HSE06 hybrid DFT predicts that KCd2AlSe4 in I-4, No. 82 (at 2 gigapascals) has a calculated minimum direct energy gap of 2.179 eV.

B3PW91 predicts that 4H-zinc sulfide (shear strain of +2.25% between the [1-100] and [11-20] directions) has a calculated minimum direct energy gap of 3.666 eV. Measurements on unstrained ZnS (4H, P63mc) find a band gap of 3.85 eV.

GW (G0W0@r2SCAN) predicts that LiCa2PSe in P4/mmm, No. 123 has a calculated minimum direct energy gap of 2.564 eV.

HSE06 hybrid DFT gives barium calcium tungstate (Ba2CaWO6) in C2/m, No. 12 (-2% uniaxial deformation along [001]) a calculated minimum direct energy gap of 4.361 eV. As measured, unstrained Ba2CaWO6 (I4/m) has an optical gap of 3.6 eV (at room temperature, from the onset of optical absorption).

sX-LDA predicts that ZrSi2C3 in Imm2, No. 44 (+1.5% uniaxial deformation along [010]) has a calculated minimum direct energy gap of 0.703 eV.

HSE06 hybrid DFT predicts that MgCdZn3Te5 in R3m, No. 160 has a calculated minimum direct energy gap of 1.982 eV.

SCAN+rVV10 gives MgZn2O3 in P3m1, No. 156 (at 10 gigapascals) a calculated minimum direct energy gap of 1.806 eV. As measured, MgZn2O3 (alloy, P63mc) has a band gap of 3.99 eV (film, optical transmission).

B1WC gives ScAlPAs in R3m, No. 160 (-0.5% isotropic strain within the (11-20) plane) a calculated minimum direct energy gap of 2.324 eV.

DFT (PBEsol) predicts that Mg2OS in Pmmn, No. 59 (at 4 gigapascals) has a calculated minimum direct energy gap of 3.152 eV.

revM06 predicts that CaSiTeO6 in P-6c2, No. 188 (+4.5% uniaxial deformation along [0001]) has a calculated minimum direct energy gap of 7.669 eV.

WC predicts that CaBiS2Cl in C2/m, No. 12 has a calculated minimum direct energy gap of 2.251 eV.

HSE06+D3(BJ) gives As3SbSe2Te4 in R3m, No. 160 a calculated minimum direct energy gap of 0.335 eV.

HSE06 hybrid DFT gives SrCdNBr in R-3m, No. 166 a calculated minimum direct energy gap of 1.985 eV.

HSE06 hybrid DFT gives FrBiBr6 in R-3, No. 148 (+2.25% isotropic strain within the (11-20) plane) a calculated minimum direct energy gap of 1.342 eV.

HSE06 hybrid DFT predicts that AgAuO2 in Cmcm, No. 63 (using the NaAuO2 cell parameters) has a calculated minimum direct energy gap of 2.309 eV.

TASK predicts that Be4SO3 in Amm2 (+2% biaxial strain in the (001) plane, other dimensions held) has a calculated minimum direct energy gap of 4.720 eV.

r2SCAN+rVV10 predicts that rhodium vanadate (RhVO4) in I41md, No. 109 has a calculated minimum direct energy gap of 0.379 eV.

r2SCAN+D4 gives CsCu2BiCl6 in R-3, No. 148 a calculated minimum direct energy gap of 2.342 eV.

r2SCAN meta-GGA gives Mg2KGaS4 in I-42m, No. 121 a calculated minimum direct energy gap of 3.373 eV.

WC gives GaAl2N3 in Imm2, No. 44 a calculated minimum direct energy gap of 3.200 eV. Measurements on GaAl2N3 (alloy, P63mc) find a band gap of 4.87 eV (film, optical transmittance and reflectance).

r2SCAN meta-GGA gives Sc2SiGeSe6 in R3, No. 146 a calculated minimum direct energy gap of 1.548 eV.

DD-r2SCANH+SOC gives SrLaAuS3 in Cmcm, No. 63 a calculated minimum direct energy gap of 2.840 eV.

sX-LDA gives BiSbSe2Te in P21/m, No. 11 (at 3 gigapascals) a calculated minimum direct energy gap of 0.464 eV. Experiment gives BiSbSe2Te (alloy, R-3m) at ambient pressure a band gap of 0.16 eV (300 K, onset of infrared transmittance).

HSE06 hybrid DFT gives KYO2 in P63/mmc, No. 194 a calculated minimum direct energy gap of 5.674 eV.